DFT results

According to rev-vdW-DF2, hydrogen [I4/mmm] (under uniaxial strain of +1.2% in the [001] direction) has a ΔE vs. the undeformed cell of -0.021 meV/atom and a uniaxial stress σ (positive in tension) of 0.018 GPa.

At the LDA level, Hf2AlTiC4 [Pmmm] (-0.5% uniaxial strain along [100]) shows an a-axis length of 3.140 angstrom, a unit-cell edge length b of 4.401 angstrom, a cell parameter along the c axis of 6.346 angstrom, a density ρ of 9.086 g/cm³, a mean nearest-neighbour distance of 2.197 angstrom and a shortest bond length from Hf to its first coordination sphere of 2.202 angstrom.

According to PBE+U, NaCrW₂O₈ [P2/c] has a maximum site-projected spin moment of 2.920 μ_B.

According to PBE+U, ZnRhCrO₄ [P4₃22] has an a-axis length of 6.029 angstrom and a cell parameter along the c axis of 8.556 angstrom.

At the LDA level, Ge₃C [P4̄m2] shows an atomic volume of 16.5 A^3/atom.

According to PBEsol, FeCo₇ [P6̄m2] (biaxial ε∥ = -0.8%, (0001) plane) has an ε⊥ (normal to the (0001) plane) of 0.473 %.

At the MACE-MPA-0 (machine-learned potential) level, wurtzite indium antimonide shows an elastic stiffness coefficient c44 of 16.79 GPa, a Poisson's ratio νH in the Hill approximation of 0.304, a Vickers hardness HV from an empirical formula of 2.697 GPa, an aggregate compressional wave velocity VP of 3.413 km/s, a transverse wave speed cT in a polycrystalline solid of 1.812 km/s and a θD^el of 182.4 K. As measured, InSb (F-43m) has a longitudinal speed of sound of 3.8 km/s and a transverse speed of sound of 1.91 km/s (293 K). As measured, InSb (sphalerite, F-43m) has a Poisson's ratio of 0.27. As measured, InSb (zincblende, F-43m) has a Knoop hardness of 223 kgf/mm² (300 K) and a Debye temperature of 202.5 K (from elastic constants, referred to 0 K).

At the PBEsol level, Cd₅ZnSe₆ [P3̄m1] shows an atomic volume of 21.5 A^3/atom.

At the PBEsol level, InGaSTe [Pmn21] (-3% uniaxial strain along [100]) shows a distance from Te to its farthest first-shell neighbor of 2.671 angstrom and an average strain perpendicular to the loading direction of 1.253 %.

According to PBE, ordered Mg₂Si₀.₅Ge₀.₅ [P4/mmm] (under uniaxial strain of +3% in the [100] direction) has a lowest ω_opt(Γ) (< 0 if imaginary) of 127.7 cm^-1.

According to r2SCAN, copper indium diselenide [I4₁/amd] has a heat of formation of -0.35 eV/atom. In the lab, CuInSe2 (I-42d) shows a formation enthalpy of -200 kJ/mol.

At the PBE level, tetragonal copper(I) tetraiodomercurate(II) (+2.4% uniaxial deformation along [110], cell otherwise fixed) shows an electron effective mass of 0.19 m_e.

According to WC, sodium disulfide [Pm3̄m] has an atomic volume of 19.2 A^3/atom. When NaS (R-3m) is measured, the volume is 26.23 Å³/atom (diffraction).

At the PBEsol level, CdHgTe2 [P3m1] shows a lowest ω_opt(Γ) (< 0 if imaginary) of 22.81 cm^-1.

According to MACE-MPA-0 (machine-learned potential), CaPbTi₂O₆ [I4mm] has an atomic volume of 13.6 A^3/atom.

According to MACE-MPA-0 (machine-learned potential), ZrMoCN [R3m] (remark: without LO-TO splitting) has a highest optical phonon frequency at Γ of 459 cm^-1.